Formula & Space group & System & Theory & Remark & Result & lab value \\
\hline
C$_{18}$H$_{10}$Se$_2$ & P2$_1$/c & - & HSE06+D3(BJ) & - & softest optical mode frequency at q = 0 (negative if unstable) 43.33 cm-1 & - \\
Pb5MgSe3Te3 & P3m1 & -4.5% biaxial strain in the (11-20) plane & GFN1-xTB (tight binding) & - & energy relative to the unstrained structure 43.08 meV atom⁻¹; mean in-plane normal stress in the tension-positive convention -6.271 GPa & - \\
B$_6$As$_5$Sb & Cm & - & HSE12s & - & computed direct band gap 1.673 eV & - \\
Ta$_2$B & I4/mcm & ε_[100] = -1.5%, uniaxial & PET-OMat-S (machine-learned potential) & - & V/N 14 A^3/atom & unstrained Ta2B (I4/mcm): volume = 13.56 Å³/atom (diffraction) \\
FeBr2 & C2/m & on the lattice of MnBr2 & PBEsol+SOC & - & density of states N(E) averaged over approximately E$_F$ ± 0.4 eV 1.062 states/eV per atom; maximum local spin moment 3.458 μ_B; magnitude of the largest atomic orbital magnetic moment 0.118 μ_B & unstrained FeBr2 (CdI2 type, P-3m1): ordered moment = 4.4 μB (for Fe, extrapolated to 0 K) \\
Heusler Co$_2$MnSi & Fm$\bar{3}$m & - & SevenNet-0 (machine-learned potential) & - & bulk elastic modulus 199 GPa & - \\
Pt$_2$Ag$_6$Mn & Immm & spin polarization neglected & PBEsol & - & cell parameter a 4.075 Å; unit-cell parameter b 8.168 Å; unit-cell parameter c 8.436 Å; theoretical density 12.92 g/cm3; average nearest-neighbor distance 2.667 Å & - \\
B$_4$NPSb$_2$ & R3m & - & revTPSS & - & density of states N(E) averaged over approximately E$_F$ ± 0.2 eV 0.069 states/eV per atom & - \\
TaNb2Co8Al & R3m & spins ferromagnetic & PBEsol & - & cell parameter a 4.665 Å; unit-cell parameter c 22.87 Å; theoretical density 10.00 g/cm3; average nearest-neighbor distance 2.441 Å & - \\
Nb$_4$HfSe$_7$Te$_3$ & P3m1 & - & HSE06 & - & density of states N(E) averaged over approximately E$_F$ ± 0.4 eV 0.409 states/eV per atom & - \\
TaTiRuO$_6$ & P4$_2$nm & - & PBEsol+DMFT & - & long-time d-shell moment in the paramagnet (maximum over sites) 0.910 μ_B; highest instantaneous on-site magnetic moment of the d electrons 1.407 μ_B & - \\
CoRh$_2$ & C2/m & - & PET-OMat-S (machine-learned potential) & - & V/N 13 A^3/atom & - \\
MoNiAg2Al6 & Amm2 & -1% uniaxial strain along [100] & r2SCAN & - & V/N 15 A^3/atom & - \\
ordered CuIn$_{0.5}$Ga$_{0.5}$O$_2$ & P$\bar{6}$m2 & - & BEEF-vdW & doubtful & hole effective mass m$_h$* harmonically averaged over directions 3.271 mₑ & - \\
CuMn$_4$C$_2$As & P$\bar{6}$m2 & - & PBEsol & without LO-TO splitting & highest-frequency Γ mode without LO–TO splitting 645 cm-1 & - \\
MgHg2STe2 & Cm & at 1 GPa & HSE06 & - & V/N 31 A^3/atom & - \\
Pt$_3$SnS$_4$Se$_4$ & P3m1 & - & LDA & doubtful: the gap is so narrow that the bands may be crossed or inverted & computed E$_{gap}$ 0.0 eV & - \\
Cu$_3$Ag$_5$ & P2/m & - & AM05 & - & density of states N(E) averaged over approximately E$_F$ ± 0.2 eV 0.310 states/eV per atom & - \\
CoFeTiGe & F$\bar{4}$3m & - & MACE-MPA-0 (machine-learned potential) & - & G$_{VRH}$ 90.64 GPa; isotropic Young's modulus in the Voigt–Reuss–Hill (VRH) scheme 239.9 GPa; elastic tensor component C$_{11}$ 308.5 GPa; elastic tensor component C$_{12}$ 185.5 GPa; elastic tensor component C$_{44}$ 117.5 GPa; ν$_H$ 0.324 & - \\
Ga$_3$CuNiPdY$_3$ & P$\bar{6}$ & lattice parameters set to Y$_3$PdNiCuAl$_3$ values & SevenNet-0 (machine-learned potential) & - & G$_{VRH}$ 14.07 GPa; isotropic Young's modulus in the Voigt–Reuss–Hill (VRH) scheme 39.89 GPa; elastic tensor component C$_{11}$ 102.9 GPa; elastic tensor component C$_{12}$ 73.13 GPa; elastic tensor component C$_{13}$ 73.35 GPa; elastic tensor component C$_{33}$ 85.24 GPa & - \\
TiCrIr6 & P4/mmm & - & LDA & - & μ$_{orb}$ of the most magnetic element 0.004 μ_B; ν$_H$ 0.237; longitudinal sound velocity v$_l$ (polycrystalline) 5.887 km s⁻¹; shear sound speed (polycrystalline) 3.456 km s⁻¹; Debye temperature Θ$_D$ from the average sound velocity 478.9 K & - \\
NdNaSe$_2$ & R$\bar{3}$m & - & SevenNet-0 (machine-learned potential) & - & formation energy from the elements -1.7 eV atom⁻¹ & - \\
Sr3PbO4 & Pm-3m & - & PBEsol & - & formation energy from the elements -2.4 eV atom⁻¹ & - \\
Ir21B6Sn2 & Fm-3m & at 20 GPa & PBEsol & - & density of states N(E) averaged over approximately E$_F$ ± 0.4 eV 0.609 states/eV per atom & - \\
W2N & P42/mnm & - & SevenNet-l3i5 (machine-learned potential) & - & formation energy from the elements 0.0 eV atom⁻¹ & W2N (Fm-3m): formation enthalpy = -17.2 kcal/mol, or -0.249 eV/atom (298 K) \\
ZnSrO$_2$ & P4/mmm & - & optB88-vdW & - & bulk elastic modulus 104 GPa & - \\
ordered MnClBr$_{0.5}$I$_{0.5}$ & Cm & uud state & rev-vdW-DF2 & - & magnetization M 0.6 Bohr magnetons per atom & - \\
CuSeO$_3$ & P2$_1$/m & - & r2SCAN & - & magnetization M 0.1 Bohr magnetons per atom & CuSeO3 (Pnma): saturation moment per atom = 0.16 μB (powder, SQUID magnetometry in 1 T) \\
AlYCl$_6$ & C2 & biaxially strained by +2% in the (001) plane, cell otherwise fixed & r²SCAN+D3(BJ) & doubtful & electron band mass 1.49 mₑ & - \\
Y2AsP & P4/mmm & - & r2SCAN & - & V/N 24 A^3/atom & - \\
Al$_3$Nb$_2$ & Cmcm & - & r2SCAN & - & V/N 16 A^3/atom & - \\
B20 CrGe & P213 & -0.75% uniaxial strain along [111] & rev-vdW-DF2 & - & magnetization M 0.3 Bohr magnetons per atom & - \\